TlYMgBr₆ (space group #163) by r2SCAN+rVV10 → average volume per atom 33.7 Å^3/atom
Na2Ti(BO3)2 (space group C2/m) by r²SCAN → average volume per atom 10.2 Å^3/atom
Ta2Mn4Al3C3 (space group C2/c) by r²SCAN → average volume per atom 11.9 Å^3/atom
Sc₂SiSe (space group #123) by r²SCAN → average volume per atom 20.4 Å^3/atom
AgAu₆Ga₂ (space group #38) by r²SCAN → average volume per atom 17.5 Å^3/atom
Fe₂RhPd (space group #123) by r²SCAN → average volume per atom 13.7 Å^3/atom
Ru2TiGe (space group P4/mmm) by r²SCAN → average volume per atom 13.8 Å^3/atom
K₃Cu₂NpCl₉ (space group #12) by r2SCAN+rVV10 → average volume per atom 25.9 Å^3/atom
Mg5Pd6Bi (space group Cmmm) by r²SCAN → average volume per atom 16.6 Å^3/atom
Rb₃Cu₂HgF₉ (space group #164) by r²SCAN → average volume per atom 15.0 Å^3/atom
Ca₃MgGa₂ (space group #123) by r²SCAN → average volume per atom 26.4 Å^3/atom
C₁₁H₁₉ClN₂Pd (space group #2) by r2SCAN+rVV10 → average volume per atom 8.7 Å^3/atom
TlPbPuBr6 (space group P-31c) by r2SCAN+U → average volume per atom 39.6 Å^3/atom
MnInO3 (space group P21/m) by r2SCAN+U → average volume per atom 11.8 Å^3/atom
PtAlO₂ (space group #194) by r²SCAN → average volume per atom 10.4 Å^3/atom
RhTe₂S₆ (space group #12) by r2SCAN+rVV10 → average volume per atom 22.6 Å^3/atom
Y₂Mg₃Ag (space group #25) by r²SCAN → average volume per atom 24.9 Å^3/atom
Rb₃Na₂NpO₆ (space group #12) by r²SCAN → average volume per atom 16.8 Å^3/atom
Au7InAl2 (space group I4/mmm) by r²SCAN → average volume per atom 18.4 Å^3/atom
SrMgAgIn₂ (space group #44) by r²SCAN → average volume per atom 26.4 Å^3/atom
ZrAgAu₂ (space group #59) by r²SCAN → average volume per atom 18.3 Å^3/atom
AgMo2O2(PO4)(P2O7) (space group P21/c) by r2SCAN+U → average volume per atom 13.2 Å^3/atom; vs measured: volume = 13.10 Å³/atom (diffraction)
Mo₂Rh₃Zn (space group #123) by r²SCAN → average volume per atom 14.1 Å^3/atom
Co₂ZrGa (space group #194) by r²SCAN → average volume per atom 14.7 Å^3/atom
CuAu₃Ga₂ (space group #59) by r²SCAN → average volume per atom 16.4 Å^3/atom
CsIn2VCl6 (space group P21/c) by r2SCAN+U+rVV10 → average volume per atom 28.7 Å^3/atom
Rb₄SrPu₃O₁₂ (space group #229) by r2SCAN+U → average volume per atom 16.5 Å^3/atom
Rh₄ZnAl₅ (space group #123) by r²SCAN → average volume per atom 13.5 Å^3/atom
Rb₂BiCu₃F₁₂ (space group #12) by r2SCAN+U → average volume per atom 15.1 Å^3/atom
TiCu2Zn2 (space group Immm) by r²SCAN → average volume per atom 13.5 Å^3/atom
KNa2RhF8 (space group P2/m) by r²SCAN → average volume per atom 14.7 Å^3/atom
Pt6Cu5Si (space group Immm) by r²SCAN → average volume per atom 13.4 Å^3/atom